Task: estimate the HSE06 result for the (100) surface of CaRuCuSi2 in I-4m2 (6.0 Å film).
Answer: calculated band gap 0.00 eV

Q: What does r2SCAN give for an Al<sub>Zn</sub> center in tetragonal ordered Cd<sub>0.5</sub>Zn<sub>0.5</sub>O in No. 122 (1/8 substitution)?
A: The substitution energy is -3.91 eV.

Q: What does PBEsol give for orthorhombic YZn<sub>2</sub>Ge<sub>2</sub> in No. 63?
A: The lattice constant a is 3.983 Å, the lattice constant b is 22.38 Å, the lattice constant c is 3.973 Å, the density is 6.845 g/cm³, the mean distance to the nearest neighbour is 2.715 Å and the shortest distance between two atoms is 2.617 Å.

Q: What does DSH give for triclinic Cd<sub>2</sub>ZnTe<sub>3</sub> in No. 1?
A: The calculated widest gap near the Fermi level is 1.725 eV and the calculated gap between filled and empty levels is 1.725 eV.

Task: estimate the HSE06 result for a Cu<sub>Pb</sub> center (site 3 of 3) in monoclinic Pb<sub>3</sub>Sn<sub>2</sub>S<sub>4</sub>Se in No. 5 (1/15 substitution) (remark: doubtful: the cells may differ in a second way, such as a distortion that only some of them made, so their differences needn't come from the stated change).
Answer: calculated widest gap near the Fermi level 0.541 eV

Q: What does mBEEF give for Zr2Ir2SiGe in Pmn21?
A: The density of states within about 0.4 eV of the Fermi level is 0.513 states/eV per atom and the energy of mixing from ZrIrGe and ZrIrSi in the Pnma structure is 0.983 meV/atom.

Q: What does PBEsol give for a neutral Hf<sub>Rh</sub> center (14-fold site) in hexagonal HfRh<sub>3</sub>Ge<sub>2</sub> in No. 194 (36-atom supercell, referenced to the pure elements)?
A: The defect formation energy is 0.65 eV.

Q: What does r²SCAN+SOC give for a Sn<sub>Pb</sub> center (site 1 of 4) in triclinic Pb<sub>7</sub>Se<sub>2</sub>Te<sub>5</sub> in No. 2 (1/14 substitution) (remark: doubtful: it includes the strain energy of another functional's geometry)?
A: The substitution energy is 0.33 eV.

Q: What does r2SCAN give for a neutral Vac<sub>O</sub> center in a sheet of AlOCl (24-atom simulation cell)?
A: The ionization potential is 8.16 eV.

Task: estimate the PBEsol result for Co5Ir7 in Cmmm.
Answer: density of states within about 0.4 eV of the Fermi level 1.282 states/eV per atom, spin polarisation near the Fermi level -5.33 %, shear modulus (Hill average) 185.2 GPa, Young's modulus (Hill average) 462.5 GPa, highest zone-centre vibration of the computed cell 249.6 cm⁻¹ and largest spin moment on one atom 1.290 μB

Q: What does LDA give for a Fe<sub>Cu</sub> center in hexagonal Ba<sub>2</sub>CuZn in No. 194 (1/8 substitution)?
A: The density of states within about 0.4 eV of the Fermi level is 0.758 states/eV per atom and the largest spin moment on one atom is 2.451 μB.

Q: What does PET-OMat-S (machine-learned potential) give for a neutral Ni<sub>Fe</sub> center in trigonal Fe<sub>2</sub>Ni<sub>7</sub> in No. 162 (27-atom supercell, Ni-rich conditions)?
A: The defect formation energy is -0.27 eV.

Task: estimate the MS1 result for In substituting for Pb in RbPb2Br5 in Fmmm (1 in 8).
Answer: calculated widest gap near the Fermi level 1.579 eV and calculated gap between filled and empty levels 0.545 eV
In the lab, undoped RbPb2Br5 (I4/mcm) shows an optical gap of 3.47 eV (polarized optical absorption edge).

Task: estimate the HSE06 result for the point defect Cl(S) in Ga2SSeTe in Cm (1 in 6).
Answer: calculated widest gap near the Fermi level 1.309 eV and calculated gap between filled and empty levels 0.000 eV

Q: What does HSE06 give for a Ru<sub>Rh</sub> center in tetragonal Ti<sub>2</sub>Fe<sub>2</sub>RhPtAl<sub>2</sub> in No. 115 (1/4 substitution)?
A: The largest spin moment on one atom is 1.310 μB.

Q: What does HSE06 give for the (100) face of orthorhombic ordered FrBr<sub>0.8</sub>I<sub>0.2</sub> in No. 71 (7.9 Å thick film)?
A: The surface energy is 0.16 J/m².